We ran r²SCAN on monoclinic barium tin sulfide (BaSnS<sub>2</sub>) (space group No. 14) and found that its optical dielectric constant calculated with r2SCAN is 6.48.
We ran r²SCAN+U on rhombohedral barium cobalt vanadium oxide (BaCo<sub>2</sub>V<sub>2</sub>O<sub>8</sub>) (space group No. 148) and found that its net spin moment is 0.00 μ_B/atom.
When trigonal SrGaSiH (space group No. 164) is calculated with r²SCAN, the cell volume per atom is 18.8 Å³ per atom. When SrGaSiH (P3m1) is measured, the volume is 19.00 Å³/atom (diffraction).
We ran r²SCAN+U fit to orders, mean field on triclinic niobium vanadium fluoride (NbVF<sub>6</sub>) (space group No. 2) and found that its mean-field Curie temperature from energy mapping is 71 K.
We ran GGA-PBE on orthorhombic CoAsS (space group No. 31) and found that its energy relative to competing phases is -84 meV/atom and its D(E<sub>F</sub>) is 0.051 per eV per atom.
We ran r²SCAN on hexagonal intermetallic Au<sub>2</sub>InBi<sub>2</sub> (space group No. 194) (spin-paired calculation) and found that its formation enthalpy is -0.03 eV per atom.
We ran r²SCAN on hexagonal barium chromium sulfide (BaCr<sub>3</sub>S<sub>3</sub>) (space group No. 176) and found that its cell volume per atom is 20.5 Å³ per atom.
We ran r²SCAN on orthorhombic uranium copper germanide (U<sub>3</sub>Cu<sub>4</sub>Ge<sub>4</sub>) (space group No. 71) and found that its maximum on-site magnetic moment is 2.44 μB, its magnetisation μ<sub>0M</sub> is 0.00 T, its modulus of the electron spin polarization P(E<sub>F</sub>) is 0.0 % and its magnetic energy difference ΔE = E<sub>other</sub> − E<sub>FM</sub> (lowest-energy other order) is -36 meV per magnetic atom. Experimentally, U3Cu4Ge4 (Immm) has a net moment of 0.464 μB/atom (along a, on a single crystal).
When rhombohedral Ca<sub>2</sub>ZrTeO<sub>6</sub> (space group No. 146) is calculated with r²SCAN, the net spin moment is 0.00 μ_B/atom.
When FeCl3 (space group C2/m) is calculated with r²SCAN, the ρ is 2.66 g/cm^3, the energy relative to competing phases is 36 meV/atom and the cohesion energy is 3.20 eV per atom. Experimentally, FeCl3 (R-3) has a density of 2.898 g/cm³ (298 K) and a cohesive energy of 1180.8 kJ/mol (298.15 K, atomisation enthalpy at 298 K).
When tetragonal intermetallic NaCa<sub>2</sub>YPb<sub>2</sub> (space group No. 115) is calculated with r²SCAN, the ρ is 4.87 g/cm^3, the energy relative to competing phases is 92 meV/atom and the cohesion energy is 3.03 eV per atom.
When orthorhombic yttrium iron germanide (Y<sub>2</sub>FeGe<sub>6</sub>) (space group No. 38) is calculated with r²SCAN (remark: the magnetic order is undecided), the net spin moment is 0.00 μ_B/atom.